compound  space group  case  measured  method  result
Li4CoFeS4  P1  compare: mixture  -  PBEsol  volume in PBEsol 14.91 Å³ per atom; formation energy in PBEsol -0.854 eV per atom; largest moment on an atom in PBEsol 2.14 μB
AlB2-type Ni$_{2}$Th  -  compare: structure  volume = 17.34 Å³/atom (diffraction)  PBEsol  volume in PBEsol 17.61 Å³ per atom; formation energy in PBEsol -0.395 eV per atom
Ni$_{2}$ZrSn intermetallic  No. 225  compare: mixture  volume = 15.38 Å³/atom (diffraction)  PBEsol  volume in PBEsol 15.10 Å³ per atom; formation energy in PBEsol -0.549 eV per atom
barium nickel thorium oxide Ba$_{2}$NiThO$_{6}$  No. 225  compare: mixture  -  PBEsol  volume in PBEsol 14.07 Å³ per atom; formation energy in PBEsol -2.550 eV per atom
NbAs2  C2/m  compare: mixture  volume = 18.01 Å³/atom (295 K, diffraction)  PBEsol  volume in PBEsol 17.71 Å³ per atom; formation energy in PBEsol -0.593 eV per atom
ScSr$_{2}$O$_{3}$Cl  No. 129  compare: mixture  -  PBEsol  volume in PBEsol 16.40 Å³ per atom; formation energy in PBEsol -3.114 eV per atom
Pd$_{9}$Pb intermetallic  No. 65  compare: mixture  -  PBEsol  volume in PBEsol 15.27 Å³ per atom; formation energy in PBEsol -0.105 eV per atom; largest moment on an atom in PBEsol 0.00 μB
nickel beryllium boride Ni$_{2}$Be$_{3}$B  No. 194  compare: mixture  -  PBEsol  volume in PBEsol 7.73 Å³ per atom; formation energy in PBEsol -0.326 eV per atom